Computed values

With HSE, we obtain for Pd$_{Au}$ in Au$_{12}$Ge in Im$\bar{3}$ (1 of 24 replaced) (remark: doubtful) a D(E) averaged from about 0.4 eV below to about 0.4 eV above E$_{F}$ of 0.303 states/eV per atom.
Calculations on Hf$_{V}$ in B2 VRu in Pm$\bar{3}$m (1 of 16 replaced) with r²SCAN yield a substitution energy E$_{sub}$ of -0.5 eV.
With r²SCAN, we obtain for neutral V$_{Ca}$ in Ca$_{6}$HfS$_{8}$ in Fm$\bar{3}$m (30-atom supercell, referenced to the pure elements) a defect formation energy of 8.0 eV.
With HSE06@PBE, we obtain for a (100) slab of TeSe$_{5}$ in C2 (t$_{film}$ = 21.1 Å) a theoretical electronic band gap of 0.9 eV.
Calculations on neutral Sc$_{Al}$ in ScPt$_{3}$Al$_{2}$ in P6$_{3}$/mmc (48-atom supercell, referenced to the pure elements) with GGA-PBEsol yield a defect formation energy of 0.2 eV.
Calculations on a (10$\bar{1}$1) slab of Co$_{2}$Cu$_{2}$Al in R$\bar{3}$m (t$_{film}$ = 6.6 Å) with HSEsol (remark: doubtful) yield a work function of 4.2 eV.
Calculations on Fe$_{2}$IrRh$_{6}$ in C2/m with r2SCAN+rVV10 yield a net spin moment of 0.8 Bohr magnetons per atom.
Calculations on the (010) surface of Ru3CuAl8 in Immm (12.5 Å film) with r2SCAN+SOC yield a work function of 3.4 eV.
With vdW-DF3-opt1, we obtain for a (110) slab of BaZn in Pm$\bar{3}$m (t$_{film}$ = 16.9 Å) (remark: doubtful: it includes the strain energy of another functional's geometry) a specific surface energy of 0.6 J/m2.
Calculations on Se$_{S}$ (site 1 of 3) in a sheet of InAlS$_{3}$ (1 of 24 replaced) with r²SCAN yield an electron affinity (EA) of 4.5 eV.
With SG4, we obtain for SrAg$_{2}$Al$_{2}$ in P4/nmm (remark: doubtful: it includes the strain energy of another functional's geometry) a ΔH$_{f}$ of -0.2 eV per atom.
Calculations on MgSnSi2O7 in C2 with HSE yield a theoretical largest E$_{g}$ near the Fermi energy of 5.505 eV and a theoretical occupied-unoccupied gap of 5.505 eV.
With MACE-MPA-0 (machine-learned potential), we obtain for Zr2IrPtSi2 in Pmn21 an average volume per atom of 16 Å³ per atom.
Calculations on a (110) slab of Sc$_{2}$ZrPd$_{3}$ in P4/mmm (t$_{film}$ = 9.1 Å) with r²SCAN yield a D(E) averaged from about 0.2 eV below to about 0.2 eV above E$_{F}$ of 0.784 states/eV per atom.
With GGA-PBEsol, we obtain for Ti$_{4}$VN$_{4}$ in I4/m a D(E) averaged from about 0.2 eV below to about 0.2 eV above E$_{F}$ of 0.466 states/eV per atom, an isotropic shear modulus μ (Hill approximation) of 164.4 GPa, a VRH Young's modulus of 406.1 GPa, a single-crystal elastic constant C11 of 496.4 GPa, a single-crystal elastic constant C12 of 162.3 GPa and a single-crystal elastic constant C13 of 110.8 GPa.
With HSE, we obtain for Be$_{Pt}$ in pyrite-type PtN$_{2}$ (1 of 8 replaced) a theoretical largest E$_{g}$ near the Fermi energy of 1.780 eV and a theoretical occupied-unoccupied gap of 0.000 eV.
With rev-vdW-DF2, we obtain for rhombohedral CrCl$_{3}$ in R$\bar{3}$ a theoretical electronic band gap of 1.6 eV. When it is measured, the optical gap is 1.76 eV (single crystal, low-temperature absorbance).
With PBEsol+DMFT, we obtain for TaRuFeAl in F-43m a maximum PM-phase persistent d-shell moment of 0.094 Bohr magnetons and a highest instantaneous on-site magnetic moment of the d electrons of 1.643 Bohr magnetons.
With GGA-PBEsol, we obtain for a (110) slab of NaCl-type InAs (t$_{film}$ = 12.0 Å) a theoretical electronic band gap of 0.0 eV. Experimentally, bulk InAs (phase not stated) has a band gap of 0.36 eV (typical value).
With r2SCAN+rVV10, we obtain for CuAg$_{2}$Sn$_{3}$Sb$_{3}$ in R3 an average volume per atom of 24 Å³ per atom.
With r²SCAN, we obtain for a (100) slab of HgZnSeTe in Pmn2$_{1}$ (t$_{film}$ = 6.4 Å) a specific surface energy of 0.2 J/m2.
With r²SCAN, we obtain for Si$_{C}$ in Nb$_{2}$C in P$\bar{3}$m1 (1 of 9 replaced) a substitution energy E$_{sub}$ of 3.2 eV.
Calculations on Mg$_{2}$Au$_{9}$ in P$\bar{1}$ with r²SCAN yield a D(E) averaged from about 0.4 eV below to about 0.4 eV above E$_{F}$ of 0.262 states/eV per atom.
With HSE, we obtain for PbP2O6 in P21/c a lattice parameter along the a axis of 7.374 Å, a cell length b of 8.095 Å and a unit-cell edge length c of 17.58 Å.
With HISS, we obtain for a (10$\bar{1}$0) slab of hexagonal ZrO (t$_{film}$ = 7.6 Å) a work function of 3.5 eV.
With HSE, we obtain for Zr$_{Ti}$ in Ti$_{3}$Zn$_{3}$N in Fd$\bar{3}$m (1 of 12 replaced) a substitution energy E$_{sub}$ of 0.1 eV.
With HSE, we obtain for Au$_{6}$Ag$_{15}$Zn$_{10}$Ni$_{2}$ in P1 (widely separated impurity pair) (remark: doubtful: it includes the strain energy of another functional's geometry) an energy of the pair relative to the two isolated defects of 0.085 eV.
Calculations on Sb$_{Se}$ (site 5 of 8) in Pt$_{5}$Se$_{8}$Te$_{2}$ in P3m1 (1 of 24 replaced) with rVV10 yield a D(E) averaged from about 0.4 eV below to about 0.4 eV above E$_{F}$ of 0.337 states/eV per atom.
With HSE, we obtain for a (11$\bar{2}$0) slab of CoNi$_{2}$InSb in P$\bar{6}$m2 (t$_{film}$ = 8.2 Å) (remark: doubtful: it includes the strain energy of another functional's geometry) a specific surface energy of 0.4 J/m2.
With GGA-PBEsol, we obtain for KLiTiCrSe4 in P2/m a net spin moment of 0.5 Bohr magnetons per atom.
With DFT-LDA, we obtain for a (10$\bar{1}$1) slab of Nb$_{7}$Rh$_{6}$ in R$\bar{3}$m (t$_{film}$ = 13.3 Å) a D(E) averaged from about 0.2 eV below to about 0.2 eV above E$_{F}$ of 1.101 states/eV per atom.
With HISS, we obtain for the (100) surface of Rb2CuAuCl2Br4 in I4/mmm (7.4 Å film) a theoretical electronic band gap of 1.8 eV.